Computed values

When H6 K2 Ti1 (P-62m) is calculated with MS2, the atomic volume is 11.3 Å3/atom. When In1 Mg2 Ni3 (R-3m) is calculated with r2SCAN+rVV10, the electronic DOS in a window of about ±0.2 eV centered on the Fermi energy is 0.609 states/eV per atom. We ran PET-MAD-S 1.6 (machine-learned potential) on Ca1 P2 Zn2 (P-3m1) (+1.5% uniaxial strain along [11-20]) and found that its atomic volume is 19.2 Å3/atom. Measurements on unstrained Ca1 P2 Zn2 (P-3m1) find a volume of 19.31 Å³/atom (diffraction). We ran HSE06 on Hf1 In1 Ir1 Rh1 (I-4m2) and found that its enthalpy of formation is -0.94 eV atom⁻¹. We ran N12 on Ca1 Mo1 O6 Pb2 (C2/m) and found that its bulk modulus K is 104 GPa. When Br1 Ca1 Cs1 I3 K1 (Imm2) (on the lattice of CsRbCaBrI3) is calculated with PBEsol, the lowest zone-centre optic mode frequency (negative when imaginary) is -41.38 cm⁻¹. We ran HSE06 on SrAuPtSi2 (I-4m2) and found that its second-order elastic constant C33 is 167.9 GPa, its second-order elastic constant C44 is 61.52 GPa, its ν (Hill average) is 0.303, its speed of sound (longitudinal, polycrystalline) is 4.228 km/s, its transverse elastic wave velocity in the polycrystal is 2.249 km/s and its θ_D from the mean sound velocity is 280.0 K. We ran PBEsol on Au1 Ge2 Zr1 (P4/nmm) and found that its enthalpy of formation is -0.51 eV atom⁻¹.